Computed values

| Crystal | Symmetry | System | Functional | Cell volume per atom [Å³ per atom] | experiment |
|---|---|---|---|---|---|
| wurtzite CdTe | - | +1.5% biaxial strain in the (11-20) plane | r2SCAN | 35.8 | unstrained CdTe (F-43m): volume = 34.01 Å³/atom (diffraction) |
| BaSiP2O8 | C2/m | at 6 GPa | BEEF-vdW | 12.0 | - |
| CdSc2SiN4 | I-42m | at 10 GPa | HSE06 | 12.4 | - |
| WMoRu3Ag3 | Amm2 | - | r2SCAN | 15.4 | - |